* Ti3Cr2N5 (C2/m), biaxial ε∥ = +1.6%, (010) plane: DFT (PBEsol) calculated energy band gap 0.00 eV
* ScN (P6_3mc), in the InN lattice: HSE06 hybrid DFT calculated energy band gap 4.01 eV [experimental value: unstrained ScN (Fm-3m): band gap 0.9 eV]
* chalcopyrite CuInSe2, strained +1.5% in shear between [100] and [001]: HSE06 hybrid DFT calculated energy band gap 0.74 eV [experimental value: unstrained CuInSe2 (I-42d): band gap 1.04 eV (298 K)]
* Ti2MoNbRu4 (Pmmm): WC calculated energy band gap 0.00 eV
* YSc3P4 (R-3m): optB88-vdW calculated energy band gap 0.00 eV
* ordered Mg0.5Cd0.5Te (P3m1), [11-20] axis strained uniaxially by +1.5%: PBE0@PBE calculated energy band gap 2.87 eV
* YLuO3 (P3m1), biaxial ε∥ = +1.2%, (0001) plane: revTPSS calculated energy band gap 4.29 eV
* red lead (Pb3O4): DFT (PBEsol) calculated energy band gap 1.18 eV [experimental value: band gap 2.25 eV (red lead)]
* Ni2OSI2 (Pmm2), strained +3.6% in shear between [010] and [001]: r2SCAN meta-GGA calculated energy band gap 0.00 eV
* ordered Hg3P0.5Sb0.5 (P-6m2): SCAN calculated energy band gap 0.00 eV
* PdNi3In2 (P-6m2), biaxial ε∥ = -0.5%, (0001) plane: DFT (PBEsol) calculated energy band gap 0.00 eV
* ordered Pb3WO5Br1.5Cl0.5 (Amm2): HSE06@PBE calculated energy band gap 3.60 eV
* MgCdO2 (P4/nmm): HSE06@PBE calculated energy band gap 2.05 eV
* Sn4ZnS5 (I4/mmm): HSE06 hybrid DFT calculated energy band gap 0.47 eV
* B2NP (R3m), biaxial ε∥ = +1.6%, (11-20) plane: DFT (PBEsol) calculated energy band gap 0.00 eV
* ordered Ti0.5Zr0.5O2 (Cmmm), at 5 GPa: GW (G₀W₀@PBE) calculated energy band gap 3.67 eV [experimental value: Ti0.5Zr0.5O2 (alloy, Pbcn) at ambient pressure: band gap 3.65 eV (diffuse reflectance at room temperature)]
* Rb2PbSnBr6 (P4/mmm): DFT (PBE) calculated energy band gap 1.06 eV
* cubic perovskite NaTaO3: HSE06@PBE calculated energy band gap 4.04 eV [experimental value: NaTaO3 (orthorhombic, Pnma): band gap 4.1 eV (direct)]
* AgCu3O8 (Amm2): revPBE+D3(BJ) calculated energy band gap 0.00 eV
* Na3BiO4 (Cmmm), biaxial ε∥ = -0.8%, (001) plane: HSE06@PBE calculated energy band gap 2.36 eV [experimental value: unstrained Na3BiO4 (monoclinic, P2/c): band gap 2.61 eV (powder)]
* ordered HfSn0.75Ge0.25 (P-43m): WC calculated energy band gap 0.00 eV
* WMoS2Se2 (P-6m2), +3% biaxial strain in the (0001) plane, other dimensions held: HSE06 hybrid DFT calculated energy band gap 0.29 eV [experimental value: WMoS2Se2 (alloy, P63/mmc): optical gap 1.74 eV (nanostructure, UV-Vis absorbance)]
* Ir2Ni2SiGe3 (Pm): WC calculated energy band gap 0.00 eV
* CuPt-ordered In0.5Al0.5P: HSE06@PBE calculated energy band gap 2.06 eV [experimental value: In0.5Al0.5P (alloy, F-43m): smallest direct gap 2.61 eV (film, 6e+17 carriers per cm³, p-type cladding layer in laser structure, photoreflectance)]